{"compound": "Hg2AsI", "space_group": "#160", "method": "DFT-PBEsol", "remark": "doubtful", "unit-cell edge length c [Å]": 22.86}
{"compound": "BiAlO3", "space_group": "R3m", "system": "+1.5% uniaxial strain along [11-20]", "method": "DFT-PBE", "unit-cell edge length c [Å]": 6.786, "ρ [g/cm^3]": 8.147, "⟨dNN⟩ [Å]": 1.956, "shortest Bi nearest-neighbour distance [Å]": 2.265, "largest Bi–ligand distance in the first coordination shell [Å]": 2.300, "average lateral strain [%]": -0.333, "experiment": "unstrained BiAlO3 (perovskite, R3c): density 8.201 g/cm³ (from unit-cell volume)"}
{"compound": "K2TaNbO6", "space_group": "#123", "system": "+1.5% uniaxial strain along [100]", "method": "DFT (LDA)", "unit-cell edge length c [Å]": 7.889, "ρ [g/cm^3]": 5.960, "⟨dNN⟩ [Å]": 2.141, "shortest O nearest-neighbour distance [Å]": 1.972, "largest O–ligand distance in the first coordination shell [Å]": 2.006, "average lateral strain [%]": -0.216}
{"compound": "Ta3Al2C3Si2", "space_group": "#160", "system": "+1.5% biaxial strain in the (10-10) plane", "method": "DFT-PBEsol", "unit-cell edge length c [Å]": 47.33, "ρ [g/cm^3]": 8.792, "⟨dNN⟩ [Å]": 2.235, "shortest C nearest-neighbour distance [Å]": 2.046, "largest C–ligand distance in the first coordination shell [Å]": 2.272, "ε⊥ (normal to the (10-10) plane) [%]": -0.751}
{"compound": "CoCuAl2", "space_group": "#123", "system": "+1.5% uniaxial strain along [100]", "method": "DFT-PBE", "unit-cell edge length c [Å]": 5.917, "ρ [g/cm^3]": 5.838, "⟨dNN⟩ [Å]": 2.510, "shortest Al nearest-neighbour distance [Å]": 2.482, "largest Al–ligand distance in the first coordination shell [Å]": 3.146, "average lateral strain [%]": -0.552}
{"compound": "Cu12AlZnBi2", "space_group": "P-6m2", "system": "-2.4% uniaxial strain along [11-20]", "method": "DFT-PBEsol", "unit-cell edge length c [Å]": 8.441, "ρ [g/cm^3]": 9.705, "⟨dNN⟩ [Å]": 2.549, "shortest Al nearest-neighbour distance [Å]": 2.623, "largest Al–ligand distance in the first coordination shell [Å]": 2.771, "average lateral strain [%]": 0.934}
{"compound": "CuO2", "space_group": "#63", "system": "at 20 GPa", "method": "r2SCAN+D3(BJ)", "remark": "doubtful", "unit-cell edge length c [Å]": 3.849}
{"compound": "CoPdF4", "space_group": "#65", "method": "DFT-PBE", "remark": "doubtful", "unit-cell edge length c [Å]": 3.251}
{"compound": "ScFeGe", "space_group": "P-62m", "system": "-1% biaxial strain in the (10-10) plane", "method": "DFT-PBE", "unit-cell edge length c [Å]": 3.928, "ρ [g/cm^3]": 6.033, "⟨dNN⟩ [Å]": 2.572, "shortest Ge nearest-neighbour distance [Å]": 2.434, "largest Ge–ligand distance in the first coordination shell [Å]": 2.765, "ε⊥ (normal to the (10-10) plane) [%]": 1.211, "experiment": "unstrained ScFeGe (hexagonal Fe2P-type, P-62m): a = 6.541, c = 3.89 Å (single crystal, powder X-ray diffraction)"}
{"compound": "MgGeTi2O6", "space_group": "#146", "system": "-1.5% biaxial strain in the (11-20) plane", "method": "DFT-PBEsol", "unit-cell edge length c [Å]": 14.01, "ρ [g/cm^3]": 4.478, "⟨dNN⟩ [Å]": 1.917, "shortest O nearest-neighbour distance [Å]": 1.849, "largest O–ligand distance in the first coordination shell [Å]": 2.379, "ε⊥ (normal to the (11-20) plane) [%]": 1.498}
{"compound": "SrLaFe2O6", "space_group": "#123", "system": "no spin", "method": "DFT-PBEsol", "remark": "doubtful", "unit-cell edge length c [Å]": 7.496}
{"compound": "LuNbO4", "space_group": "#115", "system": "at 10 GPa", "method": "DFT-PBEsol", "remark": "doubtful", "unit-cell edge length c [Å]": 5.117}
{"compound": "Ti7NbC4", "space_group": "#160", "system": "-1.2% biaxial strain in the (10-10) plane", "method": "DFT-PBE", "unit-cell edge length c [Å]": 14.77, "ρ [g/cm^3]": 4.947, "⟨dNN⟩ [Å]": 2.100, "shortest Ti nearest-neighbour distance [Å]": 2.087, "largest Ti–ligand distance in the first coordination shell [Å]": 2.118, "ε⊥ (normal to the (10-10) plane) [%]": 0.969}
{"compound": "TaMoN2", "space_group": "#174", "system": "+2% uniaxial strain along [11-20]", "method": "DFT-PBEsol", "unit-cell edge length c [Å]": 5.717, "ρ [g/cm^3]": 11.46, "⟨dNN⟩ [Å]": 2.056, "shortest Ta nearest-neighbour distance [Å]": 2.128, "largest Ta–ligand distance in the first coordination shell [Å]": 2.164, "average lateral strain [%]": -0.655}
{"compound": "rutile TiO2", "system": "-1.5% biaxial strain in the (100) plane", "method": "DFT-PBE", "unit-cell edge length c [Å]": 2.919, "ρ [g/cm^3]": 4.201, "⟨dNN⟩ [Å]": 1.945, "shortest O nearest-neighbour distance [Å]": 1.945, "largest O–ligand distance in the first coordination shell [Å]": 2.005, "ε⊥ (normal to the (100) plane) [%]": 1.834, "experiment": "unstrained TiO2 (rutile, P42/mnm): a = 4.594, c = 2.958 Å (298 K), density 4.25 g/cm³ (from X-ray cell)"}
{"compound": "ordered Ge0.5Si2.5N4", "space_group": "#82", "system": "+2% biaxial strain in the (110) plane", "method": "DFT-r2SCAN", "unit-cell edge length c [Å]": 6.664, "ρ [g/cm^3]": 3.814, "⟨dNN⟩ [Å]": 1.757, "shortest Si nearest-neighbour distance [Å]": 1.731, "largest Si–ligand distance in the first coordination shell [Å]": 1.786, "ε⊥ (normal to the (110) plane) [%]": -1.086}
{"compound": "AuBSi", "space_group": "#194", "method": "DFT-PBEsol", "remark": "doubtful", "unit-cell edge length c [Å]": 7.941}
{"compound": "PbSnO3", "space_group": "#99", "method": "rVV10", "remark": "doubtful", "unit-cell edge length c [Å]": 4.208}
{"compound": "BaCaFe2O6", "space_group": "#123", "system": "no spin", "method": "DFT-PBEsol", "remark": "doubtful", "unit-cell edge length c [Å]": 7.259}
{"compound": "alpha-AgF2", "space_group": "Pbca", "system": "+3% biaxial strain in the (001) plane", "method": "r2SCAN+D3(BJ)", "remark": "doubtful", "unit-cell edge length c [Å]": 5.351, "experiment": "AgF2 (Pbca): a = 5.073, b = 5.529, c = 5.813 Å (diffraction, on the paper's own axes)"}
{"compound": "NbOsO4", "space_group": "Cmmm", "system": "+1% uniaxial strain along [100]", "method": "DFT-r2SCAN", "remark": "doubtful", "unit-cell edge length c [Å]": 2.856}
{"compound": "MnBi2Te4", "space_group": "R-3m", "system": "-3% uniaxial strain along [11-20]", "method": "PBE+D3(BJ)", "unit-cell edge length c [Å]": 40.81, "ρ [g/cm^3]": 7.743, "⟨dNN⟩ [Å]": 2.954, "shortest Te nearest-neighbour distance [Å]": 2.858, "largest Te–ligand distance in the first coordination shell [Å]": 3.046, "average lateral strain [%]": 0.955, "experiment": "unstrained MnBi2Te4 (R-3m): a = 4.324, c = 40.888 Å (295 K, X-ray powder diffraction)"}
{"compound": "hcp Sc", "system": "+0.75% biaxial strain in the (10-10) plane", "method": "DFT-r2SCAN", "unit-cell edge length c [Å]": 5.230, "ρ [g/cm^3]": 2.968, "⟨dNN⟩ [Å]": 3.245, "shortest Sc nearest-neighbour distance [Å]": 3.245, "largest Sc–ligand distance in the first coordination shell [Å]": 3.354, "ε⊥ (normal to the (10-10) plane) [%]": -0.539, "experiment": "unstrained Sc (hcp, P63/mmc): a = 3.31, c = 5.26 Å (298 K); unstrained Sc (hexagonal, P63/mmc): density 2.99 g/cm³ (298 K)"}
{"compound": "CsKH6PbO6", "space_group": "#146", "method": "DFT-r2SCAN", "remark": "doubtful", "unit-cell edge length c [Å]": 12.87}